{"formula": "niobium dioxide", "sg": "C2/m, No. 12", "xc": "DFT-LDA", "density of states within about 0.4 eV of the Fermi level [states/eV per atom]": 0.297}
{"formula": "zirconium dodecaboride", "sg": "Fm-3m, No. 225", "case": "(001) biaxial strain, ε = -1%", "xc": "DFT (PBEsol)", "density of states within about 0.4 eV of the Fermi level [states/eV per atom]": 0.099, "energy relative to the unstrained cell [meV/atom]": 2.573, "mean in-plane stress, positive in tension [GPa]": -5.429}
{"formula": "r-Al2Ti", "xc": "r2SCAN meta-GGA", "density of states within about 0.4 eV of the Fermi level [states/eV per atom]": 0.416}
{"formula": "Sc3Ag3VTe8", "sg": "R-3m", "xc": "N12", "density of states within about 0.4 eV of the Fermi level [states/eV per atom]": 0.404, "spin polarisation near the Fermi level [%]": 49.73, "largest spin moment on one atom [μB]": 1.558}
{"formula": "VTiO4", "sg": "Pmc21, No. 26", "xc": "DFT (PBEsol)", "density of states within about 0.4 eV of the Fermi level [states/eV per atom]": 0.240, "spin polarisation near the Fermi level [%]": 68.63, "largest spin moment on one atom [μB]": 0.954}
{"formula": "Cr3Mo3W6C7N5", "sg": "P1, No. 1", "case": "(001) biaxial strain, ε = +0.5%", "xc": "r2SCAN+SOC", "density of states within about 0.4 eV of the Fermi level [states/eV per atom]": 0.334}
{"formula": "Pd5MnCd4", "sg": "P4/mmm, No. 123", "case": "ISPIN = 1", "xc": "DFT (PBEsol)", "density of states within about 0.4 eV of the Fermi level [states/eV per atom]": 0.715, "energy relative to the ferromagnetic start [meV per Mn atom]": 1278}
{"formula": "In2Cu9Ge", "sg": "I4/mmm, No. 139", "case": "I4/mmm configuration, 67% heteroatomic pairs", "xc": "r2SCAN+SOC", "remark": "doubtful", "density of states within about 0.4 eV of the Fermi level [states/eV per atom]": 0.268}
{"formula": "Ni3Pt4CoSi4", "sg": "Pm, No. 6", "case": "(001) biaxial strain, ε = +3%", "xc": "DFT-LDA", "density of states within about 0.4 eV of the Fermi level [states/eV per atom]": 0.364}
{"formula": "Ga3U", "sg": "P4/mmm, No. 123", "experiment": "Ga3U (Pm-3m): ordered moment 0.7 μB (for U)", "xc": "TM", "remark": "not the ground state", "density of states within about 0.4 eV of the Fermi level [states/eV per atom]": 1.020, "largest spin moment on one atom [μB]": 1.987}
{"formula": "Ni8Zr", "sg": "I4/mmm, No. 139", "case": "spin-polarized, FM", "xc": "TASK", "density of states within about 0.4 eV of the Fermi level [states/eV per atom]": 0.996, "spin polarisation near the Fermi level [%]": -69.68, "largest spin moment on one atom [μB]": 0.552}
{"formula": "Ni2NpGe2", "sg": "P4/mmm, No. 123", "case": "+1% uniaxial deformation along [001]", "xc": "HSE06 hybrid DFT", "density of states within about 0.4 eV of the Fermi level [states/eV per atom]": 0.647, "largest spin moment on one atom [μB]": 3.235}
{"formula": "Ni7Co2Fe3", "sg": "C2, No. 5", "case": "(001) biaxial strain, ε = +2%", "xc": "mBEEF", "density of states within about 0.4 eV of the Fermi level [states/eV per atom]": 0.539, "spin polarisation near the Fermi level [%]": -45.96, "largest spin moment on one atom [μB]": 3.081}
{"formula": "LaY2O4", "sg": "Cmcm", "xc": "r2SCAN meta-GGA", "remark": "doubtful: the average over energy may be far from the value at the Fermi level itself, and can even change the other way", "density of states within about 0.4 eV of the Fermi level [states/eV per atom]": 0.218}
{"formula": "Al12PtCu", "sg": "R-3, No. 148", "xc": "WC", "density of states within about 0.4 eV of the Fermi level [states/eV per atom]": 0.371}
{"formula": "Pt7CoGe4", "sg": "Pm, No. 6", "xc": "DFT (PBEsol)", "density of states within about 0.4 eV of the Fermi level [states/eV per atom]": 0.392}